DFT results

Ti4Co3Ni5Sn4 in P-43m by DFT-PBEsol (remark: doubtful: it includes the strain energy of another functional's geometry) -> enthalpy of formation -0.39 eV atom⁻¹
B1 Si2 Ti6 in P-62m, +1.6% biaxial strain in the (0001) plane by WC -> density of states within about 0.2 eV of the Fermi energy 0.640 states/eV per atom
C4 Ni3 Ti2 in P63/mmc by DFT-PBE -> enthalpy of formation -0.01 eV atom⁻¹
cubic SrMoO3 in Pm-3m by PET-MAD-S 1.6 (machine-learned potential) -> GH 77.20 GPa, VRH Young's modulus 201.6 GPa, single-crystal elastic constant C11 311.3 GPa, single-crystal elastic constant C12 103.2 GPa, single-crystal elastic constant C44 63.11 GPa, Poisson's ratio (Hill) 0.305; vs measured: shear modulus = 70 GPa (cubic perovskite)
Ca1 O6 Ru2 Sr1 in Amm2 by SCAN (remark: doubtful: it includes the strain energy of another functional's geometry) -> enthalpy of formation -2.09 eV atom⁻¹
In1 Si1 in I-4m2 by DFT-PBE -> V/N 21.4 Å³ per atom
Co2Ni3Si10 in Immm by SevenNet-l3i5 (machine-learned potential) (remark: without LO-TO splitting) -> top zone-centre optical mode 418 cm⁻¹
CdCr2Se4 spinel by DFT-PBE -> V/N 22.9 Å³ per atom; vs measured: volume = 22.12 Å³/atom (diffraction)